crystal; symmetry; method; volume [Å3/atom]; measured
AlMo; Cmcm, No. 63; revTPSS; 15.0; -
Ge4Sn; C2/m, No. 12; PET-OMAD-S (machine-learned potential); 25.0; -
Al4In2N3P3; P3m1, No. 156; DFT (PBEsol); 16.8; -
La3P2Se; Immm, No. 71; MACE-MPA-0 (machine-learned potential); 28.0; -
high-pressure clinoenstatite (MgSiO3); C2/c, No. 15; MS1; 10.2; MgSiO3 (Pbca): volume 10.40 Å³/atom (diffraction)
Ti2N2Se; P-3m1, No. 164; PET-OMat-S (machine-learned potential); 13.1; -
TaMnFeSn; F-43m; PET-OMat-S (machine-learned potential); 14.4; -
In3PtBa; I4mm, No. 107; r2SCAN meta-GGA; 27.0; -